When Si0.5Ge0.5 (alloy, amorphous) is measured, the optical gap is 1.43 eV (film, hydrogenated a-Si,Ge:H, about 50 at.% Ge, magnetron sputtered, Tauc plot). With mBEEF, we obtain for zinc-blende Si$_{0.5}$Ge$_{0.5}$ (under uniaxial strain of +0.75% in the [110] direction) a calculated band gap of 1.00 eV. With DFT-PBEsol, we obtain for tetragonal KNaZnTe$_2$ in I$\bar{4}$m2, #119 a mean electron mass of 0.14 m_e. Calculations on tetragonal Cd$_2$PtAg in P4/mmm, #123 with optB88-vdW yield an energy of formation of -0.18 eV/atom. With DFT-r2SCAN, we obtain for BAl4As4Sb in Imm2 a volume of 22.2 Å³/atom. With DFT-r2SCAN, we obtain for monoclinic B$_8$P$_3$As$_4$Sb in Pm, #6 a density of 4.646 g/cm³, a mean distance to the nearest neighbour of 2.009 Å, a lattice constant a of 5.827 Å, a lattice constant b of 3.358 Å, a lattice constant c of 11.14 Å and a β of the conventional cell of 99.97 °. With DFT-PBEsol, we obtain for tetragonal CsNa$_2$SbSe$_4$ in I$\bar{4}$2m, #121 a mean electron mass of 0.72 m_e. Calculations on tetragonal WMnAl in I4mm, #107 (in the unit cell of CrMnAl) with DFT-r2SCAN (remark: without LO-TO splitting) yield a top optical phonon of 448 cm-1. Calculations on rhombohedral MgIn$_2$HfO$_6$ in R3, #146 (under uniaxial strain of -1.5% in the [11$\bar{2}$0] direction) with DFT-r2SCAN yield a lowest optical phonon at the zone centre (negative if imaginary) of 124.5 cm⁻¹. With PET-OMat-S (machine-learned potential), we obtain for tetragonal LiAg$_2$SbS$_4$ in I$\bar{4}$, #82 a lowest optical phonon at the zone centre (negative if imaginary) of 30.87 cm⁻¹. Calculations on monoclinic Ba$_4$Y$_3$LuO$_{10}$ in Cm, #8 ((010)-plane biaxial strain: -1%) with DFT-PBEsol yield an energy relative to the unstrained cell of 1.761 meV/atom and a mean in-plane stress, positive in tension of -1.586 GPa. Calculations on VRuIrGa in F-43m (at 3 GPa) with DFT-r2SCAN yield a volume of 13.4 Å³/atom. With LAK, we obtain for YAlWO6 in P312 a mean electron mass of 1.25 m_e. With HSE06+D3, we obtain for HRhS2 in Pmn21 a calculated band gap of 1.48 eV. With B3LYP, we obtain for rhombohedral Pb$_2$Sn$_2$SeTe$_3$ in R$\bar{3}$m, #166 a calculated band gap of 1.01 eV. Calculations on SrMg2InGe in I4mm with PET-OMAD-S (machine-learned potential) yield a lowest optical phonon at the zone centre (negative if imaginary) of 80.42 cm⁻¹. With DFT-PBEsol, we obtain for Sn2SSe3 in C2 an energy of formation of -0.28 eV/atom. With DFT-r2SCAN, we obtain for Pb2GeSi7 in Imm2 an energy of formation of 0.23 eV/atom. With rSCAN, we obtain for TaVWSi6 in Fmm2 an energy of formation of -0.34 eV/atom. With PBEsol+D3(BJ), we obtain for zinc-blende ZnO (+1.12% shear deformation between [001] and [110]) an energy relative to the unstrained cell of 0.280 meV/atom and a shear stress of 0.683 GPa. In experiments on unstrained WNi4 (I4/m), the volume is 11.67 Å³/atom (diffraction). With AM05, we obtain for tetragonal WNi$_4$ in I4/m, #87 (under uniaxial strain of +2.4% in the [110] direction) a volume of 11.3 Å³/atom. Calculations on triclinic NiAl$_3$ in P$\bar{1}$, #2 with DFT-r2SCAN yield a density of states within about 0.4 eV of the Fermi level of 0.438 states/eV per atom. Calculations on rhombohedral ordered AlSb$_{0.75}$As$_{0.25}$ in R$\bar{3}$m, #166 with PET-OMAD-S (machine-learned potential) yield a volume of 21.7 Å³/atom. Calculations on monoclinic Ga$_3$AlP$_3$As in Cm, #8 with DFT (LDA) yield an energy of formation of -0.45 eV/atom. With HSEsol, we obtain for orthorhombic Mg$_2$Zn$_2$STe$_3$ in Pmm2, #25 (under uniaxial strain of +3% in the [100] direction) a calculated band gap of 2.00 eV.